Within GGA-PBEsol, P substituting for C (site 3 of 4) in VSi3C4 (P3m1) (1 in 16) is found to have a lattice constant a of 3.127 Å, a lattice constant c of 10.42 Å, a mean distance from the doped site to its 4 nearest neighbours of 2.159 Å and a change in volume per atom of 3.595 %. Within PET-OMat-S (machine-learned potential), BaZn2 (Imma, no. 74) is found to have an energy of formation of -0.2 eV per atom. an InGaNSb(11-20) slab (P3m1, no. 156) (film thickness 3.9 Å) was studied in GGA-PBEsol, where its surface energy equals 0.2 J/m². Sb substituting for Te (site 2 of 3) in Pb6SeTe5 (P-1) (1 in 10) was studied in GGA-PBE, where its calculated widest gap near the Fermi level equals 0.544 eV and its calculated gap between filled and empty levels equals 0.000 eV. Measurements on WS2 (P63/mmc) find a = 3.18 Å (tungstenite). 2H-tungsten disulfide was studied in rVV10, where its lattice constant a equals 3.214 Å and its lattice constant c equals 12.48 Å. The neutral point defect Li_i in ordered Ge0.25Si0.75O2 (Cmmm, no. 65) (24-site supercell, all Δμ = 0 relative to the elemental phases) was studied in PET-OMat-S (machine-learned potential), where its defect formation energy equals 1.4 eV. A neutral Se-on-S antisite (next to 2 Hf and 1 Sn) in a sheet of Hf3SnSe2S6 (36-atom cell) was studied in GGA-PBEsol, where its ionization potential equals 6.2 eV. a HfWN2(11-20) slab (P-6m2, no. 187) (film thickness 5.9 Å) was studied in GGA-PBE, where its density of states within about 0.2 eV of the Fermi level equals 0.691 states/eV per atom. Within rev-vdW-DF2, a 2D form of Sn3V2O8 (C2, no. 5) (3 ML) is found to have a cleavage energy of 0.3 J/m². a RbMoRuAs2(1 0 0) slab (I-4m2, no. 119) (film thickness 5.8 Å) was studied in GGA-PBE, where its mean distance to the nearest neighbour equals 2.709 Å, its distance between the film's outermost nuclei equals 4.587 Å and its shortest distance between two atoms equals 2.434 Å. a NaSbSeTe(11-20) slab (R3m, no. 160) (film thickness 6.3 Å) was studied in HSE06@PBE, where its calculated smallest direct gap equals 1.091 eV. Measurements on the (311) surface of Cu (Fm-3m) find a work function of 4.42 eV ((311) face). The (3 1 1) surface of Cu (copper) (film thickness 14.0 Å) was studied in GGA-PBEsol, where its work function equals 4.6 eV. Within HSE06@PBE, an alpha-quartz-type carbon dioxide(0001) slab (film thickness 6.1 Å) is found to have an ionization potential of 10.6 eV. Within PBE+D3(BJ), ordered MgI1.25Br0.75 (Cm, no. 8) is found to have a mean electronic relative permittivity of 3.982 and a long-wavelength refractive index (mean over directions) of 1.996. Within GGA-PBEsol, Sn3PbSe4 (Pm-3m, no. 221) is found to have a volume of 27 Å³ per atom. In the lab, NiSi (Pnma) shows a volume of 12.10 Å³/atom (diffraction). Within PET-OMat-S (machine-learned potential), MnP-type nickel monosilicide is found to have a volume of 12 Å³ per atom. Within GGA-PBE, a thin film exposing the (001) face of Ru (ruthenium) (≈10-Å-thick layer) is found to have a calculated band gap of 0.0 eV. The (0001) surface of CdIn3 (P63/mmc) (13.5 Å film) was studied in PBE+D3(BJ) (remark: doubtful), where its density of states at the Fermi level equals 0.469 states/eV per atom. an InGaAlAs3(0 1 0) slab (Imm2, no. 44) (film thickness 4.1 Å) was studied in HSE06@PBE, where its calculated smallest direct gap equals 2.059 eV. Within GGA-PBEsol, a 2D form of ordered Hf0.5Zr0.5PI0.75Cl0.25 is found to have an energy of formation of -0.9 eV per atom. Zn2CdGa2GeO8 (Cm, no. 8) was studied in PBE+D3(BJ) (remark: doubtful: it includes the strain energy of another functional's geometry), where its energy of formation equals -1.5 eV per atom. Within LAK, La substituting for Ca in CaIn2O4 (I41/amd) (1 in 4) (remark: doubtful: it includes the strain energy of another functional's geometry) is found to have a substitution energy of -0.2 eV. an YScN2(1 1 0) slab (P4/mmm, no. 123) (film thickness 9.5 Å) was studied in GGA-PBE (remark: doubtful: the gap is so narrow that the bands may be crossed or inverted), where its calculated band gap equals 0.1 eV. Within GGA-PBE, the neutral point defect Cu_i in cubic cadmium fluoride (supercell size: 24 atoms, chemical potential limit: F-rich) is found to have a defect formation energy of 3.0 eV. Within GGA-PBEsol, the point defect Sb_Ge in Cs2GeCS (P-6m2, no. 187) (1 of 7 replaced) is found to have a substitution energy of 0.0 eV. Within LDA, the point defect Sn_In in ordered In0.5Ga0.5Sb0.5As0.5 (R3m, no. 160) (1 of 7 replaced) (remark: doubtful) is found to have a substitution energy of 0.4 eV. a VSnO4(1 0 0) slab (Cmmm, no. 65) (film thickness 6.5 Å) was studied in vdW-DF-C09, where its net moment equals 0.2 μB per atom. ordered ScAuSn0.75Ge0.25 (P-43m, no. 215) was studied in GGA-PBEsol, where its shear modulus (Hill average) equals 48.71 GPa, its Young's modulus (Hill average) equals 126.2 GPa, its highest zone-centre vibration of the computed cell equals 243.2 cm⁻¹, its energy of mixing from ScAuSn and ScAuGe in the F-43m structure equals 9.252 meV/atom, its Poisson's ratio (Hill average) equals 0.295 and its longitudinal speed of sound in a polycrystal equals 4.321 km/s. Within GGA-PBE, an ordered CdS0.2Se0.8(11-20) slab (R3m, no. 160) (film thickness 6.5 Å) is found to have a mean distance to the nearest neighbour of 2.599 Å, a distance between the film's outermost nuclei of 4.738 Å and a shortest distance between two atoms of 2.492 Å. Within HSE06@PBE, YInN2 (R-3m, no. 166) is found to have a calculated smallest direct gap of 2.758 eV. In3GaPAs2Sb (Pm) was studied in GGA-PBE, where its energy of mixing from Ga4PAs2Sb and In4PAs2Sb in the Pm structure equals -4.309 meV/atom. ordered W0.5Mo0.5Se2 (P-6m2, no. 187) was studied in rev-vdW-DF2, where its lattice constant a equals 3.303 Å and its lattice constant c equals 13.07 Å.